DFT results

compound; space group; case; method; remark; result; observed
TaCuAl; Imma; -; HSEsol; -; volume 14.1 Å³ per atom; -
full-Heusler Co₂FeSi; -; (001) in-plane biaxial strain of +2.25%, no out-of-plane cell relaxation; PET-OMat-S (machine-learned potential); without LO-TO splitting; highest zone-center phonon frequency 274 cm⁻¹; -
Cs₂Na₂HgP₂; R3̄m; -; GGA-PBEsol; -; mean electron effective mass 0.31 electron masses; -
SrGaAlS₄; P4/nbm; -; r²SCAN+rVV10+SOC; -; mean electron effective mass 0.39 electron masses; -
Sr₄Se₃S; Pm3̄m; -; PET-OMat-S (machine-learned potential); -; "transverse speed of sound in a polycrystal 2.596 km/s; elastic Debye temperature 274.1 K"; -
LiAlSe₂ (lithium aluminum selenide); P3̄m1; -; GGA-PBEsol; -; "lowest optical phonon at the zone centre (negative if imaginary) 131.5 cm⁻¹; mean electronic relative permittivity 7.444; long-wavelength refractive index (mean over directions) 2.728; birefringence (extraordinary less ordinary index) -0.214"; -
Al2InGa2As5; Cm; -; HLE16; -; hole mass (harmonic mean over directions) 0.205 m_e; -
Zn₂BC₂; I4/mmm; -; HSE12; without LO-TO splitting; highest zone-center phonon frequency 1540 cm⁻¹; -
Ca4Pt2FeNiN2; I4/mmm; -1.6% biaxial strain in the (001) plane; MACE-MPA-0 (machine-learned potential); -; "energy relative to the unstrained cell 5.214 meV/atom; mean in-plane stress, positive in tension -3.004 GPa"; -
As₄Se₃SCl₄; Cm; -; rSCAN; -; hole mass (harmonic mean over directions) 1.481 m_e; -
Al₂SSe₂; Cc; -; DFT-LDA; -; volume 22.8 Å³ per atom; -
LiY₂O₃H; Immm; -; r2SCAN meta-GGA; -; formation energy -2.84 eV per atom; -
In₃GaAl₃As₇; R3m; -; HSE06 hybrid DFT; -; calculated band gap 0.99 eV; -
InWO4; Cmmm; -; GGA-PBEsol; -; lowest optical phonon at the zone centre (negative if imaginary) 99.14 cm⁻¹; -
MgCdSe2; R3m; -; GGA-PBEsol; -; volume 27.1 Å³ per atom; -
Ag2Al; Cm; -; r2SCAN meta-GGA; without LO-TO splitting; highest zone-center phonon frequency 256 cm⁻¹; -
Mg₂SeTe; P4/mmm; -; WC; -; lowest optical phonon at the zone centre (negative if imaginary) 40.22 cm⁻¹; -
SnCl₂ (stannous chloride); C2/m; +1.2% biaxial strain parallel to (100); rVV10; without LO-TO splitting; highest zone-center phonon frequency 225 cm⁻¹; -
In5N2As3; Imm2; -; GGA-PBEsol; -; volume 22.2 Å³ per atom; -
Sc₆NiRu₂Ir₃; C2/m; +3% uniaxial strain parallel to [010]; r2SCAN meta-GGA; -; "density of states within about 0.4 eV of the Fermi level 0.339 states/eV per atom; energy relative to the unstrained cell 9.551 meV/atom; uniaxial stress, positive in tension 6.137 GPa"; -
Al₃P₂Sb; Imm2; -; GGA-PBEsol; -; "density 3.191 g/cm³; mean distance to the nearest neighbour 2.411 Å; lattice constant a 4.019 Å; lattice constant b 12.06 Å; lattice constant c 5.683 Å; mean distance from the Al site to its 4 nearest neighbours 2.467 Å"; -
Zr₂In₂N; R3̄m; -; GGA-PBEsol; -; "resistivity times mean free path, ρλ (in the basal plane) 15.65 10⁻¹⁶ Ω m²; resistivity times mean free path, ρλ (along c) 19.63 10⁻¹⁶ Ω m²; Poisson's ratio (Hill average) 0.289; longitudinal speed of sound in a polycrystal 4.997 km/s; transverse speed of sound in a polycrystal 2.723 km/s; elastic Debye temperature 340.1 K"; -
Ti₃RuCN₃; P4mm; -; r2SCAN meta-GGA; -; "density 6.360 g/cm³; mean distance to the nearest neighbour 2.051 Å; lattice constant a 3.035 Å; lattice constant c 8.467 Å; mean distance from the Ru site to its 6 nearest neighbours 2.152 Å"; -
AlGaP₂O₈; C2; -; PBE0; -; volume 15.2 Å³ per atom; -
PbHfO₃ (lead hafnate); P2₁/m; -; MN15-L; -; calculated band gap 2.56 eV; PbHfO3 (perovskite, Pbam): band gap 3.4 eV (optical measurement)
Ag₂Rh₅; I4/mmm; uniaxially strained by +3% along [001], zero transverse strain; GGA-PBEsol; -; calculated band gap 0.00 eV; -
Al7As6Sb; R3m; -; r2SCAN meta-GGA; -; mean electron effective mass 0.32 electron masses; -
ZrMoSi₂; Pmm2; -; DFT-LDA; doubtful: it includes the strain energy of another functional's geometry; formation energy -0.41 eV per atom; -
AgCuAl₃; I4mm; -; mBEEF; -; density of states within about 0.2 eV of the Fermi level 0.331 states/eV per atom; -
Ru₂AlP; P4/mmm; -; r2SCAN meta-GGA; -; "lattice constant a 2.925 Å; lattice constant c 5.953 Å; density 8.481 g/cm³; mean distance to the nearest neighbour 2.523 Å"; -
LaRu2SiAs; I4mm; at 4 GPa; HISS+SOC; -; volume 17.3 Å³ per atom; -
YScN₂; P3m1; -; r2SCAN meta-GGA; -; mean electron effective mass 0.22 electron masses; -